{"compound": "tetragonal BaCoS₂", "space_group": "P4/nmm", "method": "r²SCAN", "mass density [g/cc]": 4.81, "energy of cohesion [eV/atom]": 4.56}
{"compound": "Na2(OH)Br", "space_group": "P21/m", "method": "PBE", "magnetization M [μB per atom]": 0.00}
{"compound": "Ba2SrMoO6", "space_group": "R3", "method": "r²SCAN", "average volume per atom [A^3/atom]": 16.7}
{"compound": "orthorhombic calcium indium sulfide", "space_group": "Imma", "experiment": "CaIn2S4 (Fd-3m): volume = 22.33 Å³/atom (diffraction)", "method": "r²SCAN", "average volume per atom [A^3/atom]": 24.2}
{"compound": "orthorhombic CaCoGe", "space_group": "Pnma", "method": "r²SCAN", "mass density [g/cc]": 5.17, "energy of cohesion [eV/atom]": 3.90, "DOS at E_F [per eV per atom]": 0.518}
{"compound": "monoclinic lead(II) sulfide", "space_group": "P2₁/m", "experiment": "PbS (Fm-3m): band gap = 0.4 eV (298 K)", "method": "r²SCAN", "computed band-gap energy [eV]": 1.64}
{"compound": "orthorhombic dysprosium orthogallate", "space_group": "Pnma", "method": "HSE06", "mass density [g/cc]": 8.52, "signed distance to the hull of all other phases (positive above) [meV/atom]": 40}
{"compound": "trigonal Bi₂Sn₂Te₅", "space_group": "P3m1", "method": "r2SCAN+rVV10", "formation energy per atom [eV/atom]": -0.27}
{"compound": "orthorhombic cesium lead triiodide", "space_group": "Cmcm", "method": "r2SCAN+rVV10", "computed minimum vertical gap between the valence and conduction bands [eV]": 2.73}
{"compound": "monoclinic RbSn₂IF₄", "space_group": "C2/m", "method": "HSE06", "average volume per atom [A^3/atom]": 25.0}
{"compound": "tetragonal NaAlThO₄", "space_group": "I4mm", "method": "HSE06", "computed band-gap energy [eV]": 4.49}
{"compound": "B20 CoSi", "space_group": "P213", "method": "r²SCAN", "average volume per atom [A^3/atom]": 10.5}
{"compound": "cubic Mg₃SbN", "space_group": "Pm3̄m", "method": "PBE", "modulus of rigidity [GPa]": 60, "Young's modulus (Y) [GPa]": 143}
{"compound": "YbF2", "space_group": "Fm-3m", "method": "HSE06", "computed minimum vertical gap between the valence and conduction bands [eV]": 2.02}
{"compound": "hexagonal rhenium trioxide", "space_group": "P6/mmm", "experiment": "ReO3 (Pm-3m): formation enthalpy = -605 kJ/mol", "method": "PBE", "formation energy per atom [eV/atom]": -1.60}
{"compound": "B2 NdHg", "method": "r²SCAN", "bulk modulus K [GPa]": 62}
{"compound": "Ca2MnSbO6", "space_group": "P-1", "method": "r2SCAN+U", "formation energy per atom [eV/atom]": -2.54}
{"compound": "orthorhombic MgGe₂F₆", "space_group": "Pnnm", "method": "PBE", "formation energy per atom [eV/atom]": -2.59}
{"compound": "Mg2FeSb2", "space_group": "I-42d", "method": "r²SCAN", "computed band-gap energy [eV]": 0.27}
{"compound": "NaIO4", "space_group": "P21/c", "experiment": "NaIO4 (I41/a): volume = 14.18 Å³/atom (diffraction)", "method": "r²SCAN", "average volume per atom [A^3/atom]": 12.7}
{"compound": "tetragonal CuFeSiO₄", "space_group": "I4̄", "method": "r2SCAN+rVV10", "energy separation between spin-up and spin-down conduction band minima [eV]": 0.00}
{"compound": "orthorhombic sodium tetrafluoroferrate", "space_group": "Cmcm", "method": "r2SCAN+U", "remark": "the magnetic order is undecided", "magnetization M [μB per atom]": 0.83}
{"compound": "Cr4O5(OH)3", "space_group": "Pm", "method": "r2SCAN+U", "formation energy per atom [eV/atom]": -1.94}
{"compound": "cubic Cs₂BeCoO₄", "space_group": "F4̄3m", "method": "r²SCAN", "magnetization M [μB per atom]": 0.00}
{"compound": "rhombohedral lead iron tantalate", "space_group": "R3m", "method": "r2SCAN+U", "formation energy per atom [eV/atom]": -2.10}
{"compound": "orthorhombic Mg₂Cu", "space_group": "Fddd", "method": "PBE", "modulus of rigidity [GPa]": 30, "Young's modulus (Y) [GPa]": 76}
{"compound": "CsTiNbO5", "space_group": "C2/m", "method": "r²SCAN", "computed minimum vertical gap between the valence and conduction bands [eV]": 3.50}
{"compound": "cubic Rb₂NaAsBr₆", "space_group": "Fm3̄m", "method": "DD-RSH-CAM with spin-orbit coupling", "computed lowest direct band-to-band transition energy minus band gap in DD-RSH-CAM [eV]": 0.25}
{"compound": "tetragonal CsInCl₂F₂", "space_group": "P4/mmm", "method": "HSE06", "computed band-gap energy [eV]": 5.00}
{"compound": "hexagonal LiMn₂N₂", "space_group": "P6₃/mmc", "method": "r²SCAN", "average volume per atom [A^3/atom]": 10.4}
{"compound": "monoclinic Si₃ON₃H", "space_group": "Cc", "method": "r²SCAN", "elastic bulk modulus [GPa]": 140, "modulus of rigidity [GPa]": 62, "Young's modulus (Y) [GPa]": 162}
{"compound": "monoclinic Na₂CrMoS₄", "space_group": "P2/c", "method": "HSE06", "computed band-gap energy [eV]": 2.00}